DFT results

compound; space group; system; measured; theory; remark; result
rhombohedral AlInAsSb; R3m, #160; -; -; PW91; doubtful; DOS near E_F (about ±0.2 eV) 0.033 states/eV per atom
tetragonal CuO; P42/mmc, #131; -; -; GGA-PBEsol; -; "DOS near E_F (about ±0.2 eV) 0.557 states/eV per atom; mean carrier speed at the Fermi energy 2.983 10⁵ m/s"
trigonal Al3GaAs4; P-3m1, #164; (11-20) facet, film 3.7 angstroms in thickness; -; GGA-PBEsol; -; E_vac − E_F 5.5 eV
tetragonal CoLaSi; P4/nmm, #129; (100) facet, film 8.0 angstroms in thickness; -; GGA-PBEsol; -; DOS near E_F (about ±0.2 eV) 0.570 states/eV per atom
tetragonal In4CuPd; I422, #97; -; -; GGA-PBE; -; DOS near E_F (about ±0.4 eV) 0.410 states/eV per atom
wurtzite BP; -; V_P⁰, P-rich environment, 36 atoms per supercell; -; MACE-MPA-0 (machine-learned potential); -; formation energy E_f 3.6 eV
r-BN; -; sheet, layer count 5; -; rev-vdW-DF2; -; energy of cleavage 0.4 J/m^2
cubic Fe3Mn; Pm-3m, #221; -; -; r²SCAN; doubtful; "DOS near E_F (about ±0.4 eV) 1.532 states/eV per atom; Voigt–Reuss–Hill shear modulus 160.6 GPa; polycrystalline Young's modulus (Hill) 411.8 GPa; Poisson's ratio from the Hill-averaged bulk and shear moduli 0.282; isotropic aggregate V_P 7.578 km/s; transverse elastic wave velocity in the polycrystal 4.176 km/s"
monoclinic Hf2SSeTe2; Pm, #6; -; -; PBE+D3(BJ); -; average layer-to-layer distance 6.324 Å
trigonal Hg2SSe; P3m1, #156; (11-20) facet, film 6.4 angstroms in thickness; -; LDA; -; valence band maximum below the vacuum level 5.9 eV
rhombohedral Y2O3; R-3c, #167; (0001) facet, film 7.6 angstroms in thickness; Y2O3 (Ia-3): electron affinity 1.84 eV; r2SCAN+rVV10; -; E_vac − E_CBM 1.1 eV
trigonal Al2GaIn3N6; P3m1, #156; Ga_Al⁰ (site 1 of 2), 36-atom cell, μ_i = μ_i(pure element); -; GGA-PBEsol; -; formation energy E_f 1.6 eV
W; -; (110) film, about 9 Å thick, with Ta for the outermost W; -; LDA; -; E_vac − E_F 5.0 eV
BiSbTe2Se; -; sheet; -; revPBE+D3(BJ); -; E_vac − E_CBM 4.5 eV
monoclinic MoWS2Se2; Cm, #8; sheet, number of layers: 1; -; LDA; -; E_vac − E_CBM 4.0 eV
Zn3Cd2MgO6; -; (10-10) film, ~10 Å slab cut parallel to the {11-20} planes of the hexagonal parent structure; -; r²SCAN; -; valence band maximum below the vacuum level 6.0 eV
calcite (CaCO3); -; Li_i⁰, 40-atom cell, μ_i = μ_i(pure element); -; MS2; doubtful: it includes the strain energy of another functional's geometry; formation energy E_f 0.9 eV
cubic Zn8Ag5Cd3; Pm-3m, #221; -; -; PET-OMat-S (machine-learned potential); -; volume 17 A^3/atom
B4AsN3; P-43m; -; -; HSE; -; calculated bandgap 1.7 eV
TiP-type ZrAs; P63/mmc, #194; As_Zr⁰, simulation box of 32 atoms; -; GGA-PBE; -; "average outward relaxation of the first-neighbor shell around the defect -0.014 Å; maximum host-atom displacement 0.123 Å"
InGa2As3; Cmc21; (010) surface, 10.6 Å film; -; GGA-PBEsol; -; valence band maximum below the vacuum level 4.9 eV
epsilon-Ag3Sn; Pmmn; -; formation enthalpy -18.8 kJ/mol (extrapolated from measurements at 327 to 427 K, at 298 K, by electromotive force measurements); MACE-MPA-0 (machine-learned potential); -; formation energy 0.0 eV/atom
tetragonal TiCu2LiNaSe4; P-42m, #111; -; -; MACE-MPA-0 (machine-learned potential); -; formation energy -0.9 eV/atom
rhombohedral Al4ZnPd; R-3m, #166; In_Zn, 1 out of 4; -; LDA; -; DOS near E_F (about ±0.4 eV) 0.310 states/eV per atom